Within DFT-LDA, Ge-III (001) (8.8 Å film, hydrogen-capped) is found to have an ionization potential of 4.78 eV.
Measurements on GeSe (orthorhombic (GeS-type, Pnma)) find an ionisation energy of 5.47 eV (photoemission). A two-dimensional (2D) nanosheet of orthorhombic GeSe (1 layer) was studied in rev-vdW-DF2, where its ionization potential equals 4.68 eV.
A two-dimensional (2D) nanosheet of S₂Si was studied in HSE, where its ionization potential equals 7.36 eV.
ordered Zr₀.₅Ti₀.₅O₂ (001) (P2/c) (10.2 Å film) was studied in r²SCAN, where its ionization potential equals 6.36 eV.